SnGeN2 (Ima2)
functional: DFT (PBEsol)
E_form: 0.0 eV/atom

cubic rhenium trioxide, tantalum-for-rhenium substitution, with 25% tantalum
functional: DFT (PBE)
remark: doubtful
density of states within about 0.4 eV of the Fermi energy: 0.194 states/eV per atom

half-Heusler NiMnSb(110) (F-43m), t_film = 10.4 Å
functional: DFT (PBE)
density of states within about 0.2 eV of the Fermi energy: 0.366 states/eV per atom
spin polarisation in the vicinity of the Fermi level: 66.85 %
largest atomic spin magnetic moment: 3.835 μ_B

cobalt (Co) (Fm-3m)
functional: PET-OMat-S (machine-learned potential)
polycrystalline longitudinal sound velocity: 5.757 km/s
isotropic aggregate V_S: 3.287 km/s
θ_D^el: 491.0 K
expt.: Debye temperature = 410 K (cubic); Co (P63/mmc): longitudinal speed of sound = 5.73 km/s (polycrystal), transverse speed of sound = 3000 m/s

TiGe2O6(001) (C2), t_film = 11.6 Å
functional: DFT (PBEsol)
IP: 8.4 eV

BaCaLiMgZn2 (Pm)
functional: WC
remark: doubtful: it includes the strain energy of another functional's geometry
E_form: -0.1 eV/atom

Cd5Se2Te3 (Cm), bismuth-for-tellurium substitution (site 1 of 3), 1/9 substitution
functional: DFT (PBE)
remark: doubtful: the moment doesn't fit the electron count, so bands are partly filled on this k-mesh
M_tot per cell: 0.556 μ_B
largest atomic spin magnetic moment: 0.092 μ_B

VWN2(100) (Imm2), t_film = 5.7 Å
functional: DFT (PBE)
work function: 4.4 eV